{"compound": "Li2Ba2AsBi", "space_group": "P-6m2", "method": "hybrid DFT (HSE06)", "volume [Å³ per atom]": 30}
{"compound": "ZnPt5Fe2", "space_group": "I4/mmm", "method": "DFT (PBEsol)", "volume [Å³ per atom]": 14}
{"compound": "AlTaK2O6", "space_group": "Fm-3m", "system": "uniaxial [001] strain of -4.5%", "method": "DFT (r2SCAN)", "volume [Å³ per atom]": 12}
{"compound": "Ag5Mn", "space_group": "Cmmm", "method": "HISS", "volume [Å³ per atom]": 18}
{"compound": "Na5AgAs2", "space_group": "R-3m", "method": "DFT (r2SCAN)", "volume [Å³ per atom]": 23}
{"compound": "NiPbC2O6", "space_group": "R-3m", "system": "at a pressure of 2.5 GPa", "method": "DFT (r2SCAN)", "volume [Å³ per atom]": 11}
{"compound": "MoMgF6", "space_group": "Fm-3m", "method": "MACE-MPA-0 (machine-learned potential)", "volume [Å³ per atom]": 16}
{"compound": "Zn5MgSe2Te4", "space_group": "P3m1", "method": "DFT (r2SCAN)", "volume [Å³ per atom]": 27}
{"compound": "HfTi3Si4", "space_group": "Pmmm", "method": "DFT (PBEsol)", "volume [Å³ per atom]": 15}
{"compound": "MnU2", "space_group": "P6/mmm", "method": "DFT (r2SCAN)", "remark": "doubtful", "volume [Å³ per atom]": 17}
{"compound": "AlFe3SiGe", "space_group": "P4/nmm", "method": "DFT (PBEsol)", "volume [Å³ per atom]": 11}
{"compound": "M'-type TaLuO4", "system": "ε_biax = +1.5% in the (010) plane", "method": "PET-MAD-S 1.6+D3(BJ) (machine-learned potential)", "volume [Å³ per atom]": 12, "observed": "unstrained TaLuO4 (P2/c): volume 11.92 Å³/atom (diffraction)"}
{"compound": "TaSi2", "space_group": "C2/m", "system": "-1% uniaxial strain along [001]", "method": "PET-OMAD-S (machine-learned potential)", "volume [Å³ per atom]": 16, "observed": "unstrained TaSi2 (P6422): volume 14.47 Å³/atom (diffraction)"}
{"compound": "thiourea (CH4N2S)", "space_group": "Pnma", "system": "uniaxial [001] strain of -1.2%", "method": "PET-MAD-S 1.6+D3(BJ) (machine-learned potential)", "volume [Å³ per atom]": 10, "observed": "unstrained CH4N2S (Pnma): volume 11.27 Å³/atom (diffraction)"}
{"compound": "ordered Cd2Sn0.5Si0.5O4", "space_group": "P2/m", "system": "at a pressure of 4.5 GPa", "method": "MACE-MPA-0 (machine-learned potential)", "volume [Å³ per atom]": 12}
{"compound": "Mn4FeRu3Ni4Al4", "space_group": "P-43m", "method": "MACE-MPA-0 (machine-learned potential)", "volume [Å³ per atom]": 13}
{"compound": "WZrS3Se", "space_group": "Pm", "system": "uniaxial [001] strain of +4.5%", "method": "r2SCAN+rVV10", "volume [Å³ per atom]": 21}
{"compound": "Hg6Se4TeS", "space_group": "C222", "method": "DFT (r2SCAN)", "volume [Å³ per atom]": 30}
{"compound": "C6H8O4", "space_group": "P1", "system": "at a pressure of 1 GPa", "method": "r2SCAN+D3(BJ)", "volume [Å³ per atom]": 8, "observed": "C6H8O4 (P1) at ambient pressure: volume 9.21 Å³/atom (293 K, diffraction)"}
{"compound": "BaPbHf2O6", "space_group": "Fm-3m", "method": "MS1", "volume [Å³ per atom]": 14}
{"compound": "Sc3Cu3SiSe8", "space_group": "P-4", "method": "hybrid DFT (HSE06)", "volume [Å³ per atom]": 25}
{"compound": "GdMnRuGe2", "space_group": "I-4m2", "system": "+3% biaxial strain in the (001) plane", "method": "PET-OMat-S (machine-learned potential)", "volume [Å³ per atom]": 18}
{"compound": "C7H8Cl2O4", "space_group": "C2", "system": "at a pressure of 8 GPa", "method": "HSE06+D3", "volume [Å³ per atom]": 9, "observed": "C7H8Cl2O4 (C2) at ambient pressure: volume 11.42 Å³/atom (100 K, diffraction)"}
{"compound": "GaAl5N5Sb", "space_group": "P3m1", "system": "+1.5% biaxial strain in the (0001) plane", "method": "rev-vdW-DF2", "volume [Å³ per atom]": 14}